Simulation summary

GGA-PBEsol gives CaTi2Rh3 (P4/mmm) a modulus of rigidity (G) of 54 GPa and a tensile modulus of 141 GPa. HSE06 with spin-orbit coupling predicts that PtSnTe (Pca21) has an offset of the lowest direct bandgap above the fundamental bandgap (HSE06 hybrid functional with spin–orbit interaction) of 0.13 eV and a decrease in the HSE06 bandgap on including SOC of 0.00 eV. r2SCAN, against HSE06's band edges gives a Kr_i center in ordered AlAs0.5P0.5 (P-4m2) a donor ionization energy ΔE_D from the conduction band edge of 0.78 eV and a depth of the deepest CTL from the closest band edge of 0.95 eV. r2SCAN+U predicts that Sr15ZnCo8Nb8O48 (P1) has an average volume per atom of 11.7 Å³ per atom. r2SCAN+D4 predicts that a Te2SeO7(0 1 0) slab (Pmn21) has a γ_surf of 0.33 J m-2. r2SCAN, from the Fermi surface gives Tb2Co2Ni15 (R-3m) a ⟨ω_p⟩ of 3.09 eV. r2SCAN+rVV10 gives rock-salt HoTe (Fm-3m) (no spin) an average volume per atom of 28.1 Å³ per atom. When HoTe (Fm-3m) is measured, the volume is 27.98 Å³/atom (diffraction). r²SCAN gives PbSO3 (Pnma) a formation energy of -1.40 eV per atom. In the lab, it shows a formation enthalpy of -657 kJ/mol (298.15 K). r²SCAN gives Cu2AlBS4 (I-4) a bulk modulus K of 103 GPa. r²SCAN predicts that TiFeCoAl (F-43m) has a bulk modulus K of 207 GPa. r²SCAN predicts that BaMg2GaSi (I4mm) has a modulus of rigidity (G) of 38 GPa and a tensile modulus of 91 GPa. r2SCAN+rVV10 gives ThRu3C (Pm-3m) a mass density of 12.29 g/cm3, an energy relative to the most stable decomposition products of -47 meV per atom, an atomisation energy per atom of 7.14 eV per atom and an electronic density of states at the Fermi level N(E_F) of 0.37 per eV per atom. r²SCAN predicts that Rh5Si3 (Pbam) has a bulk modulus K of 209 GPa. r²SCAN predicts that LiY27B53 (P-6m2) has an average volume per atom of 12.3 Å³ per atom. r2SCAN+rVV10 predicts that YAg3Te3 (R-3) has a net magnetization of 0.00 μB per atom. r2SCANh gives Ag4In3Sb(SeO4)8 (C2/m) a calculated bandgap energy of 2.62 eV. r²SCAN gives Pd8AgAu2 (C2/m) (remark: the magnetic order is undecided) a net magnetization of 0.18 μB per atom. r²SCAN gives Ca2GeO4 (Pnma) (remark: without LO-TO splitting) a highest phonon wavenumber at q = 0 (without LO–TO splitting) of 753 1/cm. r2SCAN+rVV10 gives a CNSOF5(0 0 1) slab (Pnma) a γ_surf of 0.09 J m-2. r²SCAN predicts that monoclinic LaPt2Ge2 (P21/c) has a mass density of 11.48 g/cm3, an energy relative to the most stable decomposition products of -69 meV per atom, an atomisation energy per atom of 5.66 eV per atom and an electronic density of states at the Fermi level N(E_F) of 0.38 per eV per atom. r²SCAN gives Hf3AlB8 (P6/mmm) a bulk modulus K of 234 GPa. r2SCAN+U predicts that Mg2MnSbO6 (P1) has a mass density of 5.03 g/cm3 and an energy relative to the most stable decomposition products of 30 meV per atom. r²SCAN predicts that La3Cu4Si4 (Immm) has a modulus of rigidity (G) of 59 GPa and a tensile modulus of 148 GPa. HSE gives CdAs2O6 (P-31m) a calculated bandgap energy of 4.20 eV.